SnGeBi4Se8, Pb atom occupying a Bi lattice site (site 3 of 4) in a sheet, doped with 12.5% lead by GGA-PBEsol (remark: doubtful) => work function 5.47 eV
Nb2VCN2 [I4/mmm], neutral vanadium monovacancy, relative to the pure elements, supercell of 30 atoms by GGA-PBE => defect formation energy 1.58 eV
ReBiO4 [Cmcm], neutral O vacancy (site 1 of 3), 24-atom cell by LDA (remark: doubtful) => density of states within about 0.4 eV of the Fermi level 0.269 states/eV per atom
La2Ni2Ga3Al(100) surface [Cmmm], 10.6-Å-thick slab by r²SCAN (remark: doubtful: it includes the strain energy of another functional's geometry) => surface energy 1.39 J/m²
ordered CoP0.5As0.5(010) surface [Pmn21], 15.6-Å-thick slab by GGA-PBEsol => surface energy 1.89 J/m²
Sb4SSe3I4 [Pm], neutral Se monovacancy (site 2 of 3), cell size N_atoms = 24 by PBE+D3(BJ) => mean outward shift of the defect site's first shell of neighbours -0.196 Å, largest shift of a host atom 0.545 Å
rhenium [P63/mmc], neutral lattice vacancy (site 1 of 2), relative to the pure elements, supercell of 36 atoms by LDA (remark: doubtful: it includes the strain energy of another functional's geometry) => defect formation energy 4.40 eV
InAlAsSb [R3m] by GGA-PBEsol (remark: doubtful) => density of states within about 0.2 eV of the Fermi level 0.045 states/eV per atom
tantalum diarsenide [C2/m] by HSE (remark: doubtful: the gap is so narrow that the bands may be crossed or inverted) => theoretical smallest direct gap 0.490 eV
ordered Sn0.25Si0.25Ge0.5 [Pm] by GGA-PBE => lattice constant a 7.240 Å, lattice constant b 4.170 Å, lattice constant c 10.23 Å
B20 PtAl(001) surface [P213], 7.4-Å-thick slab by GGA-PBEsol (remark: doubtful: it includes the strain energy of another functional's geometry) => surface energy 1.79 J/m²
Sc2YAlSi4O14 [C2] by WC (remark: doubtful) => hole mass (harmonic mean over directions) 2.598 m_e
anatase-type SnO2 [I41/amd], (001) surface, 10.4 Å film by LAK => electron affinity 6.38 eV [measured: SnO2 (P42/mnm): electron affinity = 4.45 eV]
Hf3ZrO8 [Immm], (010) surface, 6.9 Å film by SevenNet-0 (machine-learned potential) => surface energy 0.81 J/m²
β-potassium bismuth disulfide, Cl atom occupying a S lattice site, 1 out of 14 by HSE => theoretical widest gap near the Fermi level 1.662 eV, theoretical gap between filled and empty levels 0.000 eV, largest spin moment on one atom 0.070 μB [measured: undoped KBiS2 (R-3m): band gap = 1.55 eV (powder, diffuse reflectance)]
ordered In0.5Ga0.5S [P-6m2], neutral H interstitial, relative to the pure elements, supercell of 32 atoms by PET-OMat-S+D3(BJ) (machine-learned potential) => defect formation energy 0.64 eV